Ba2CuO2I (P21/m): calculated and measured properties

### Volume
| source | value | notes |
|---|---|---|
| hybrid DFT (HSE06) | 28.73 Å³/atom | calculated |
| DFT (r2SCAN) | 28.53 Å³/atom | calculated |
| r²SCAN+U+rVV10 | 27.83 Å³/atom | calculated |
| r²SCAN+rVV10 | 27.88 Å³/atom | calculated |
| measured | 28.10 Å³/atom | diffraction |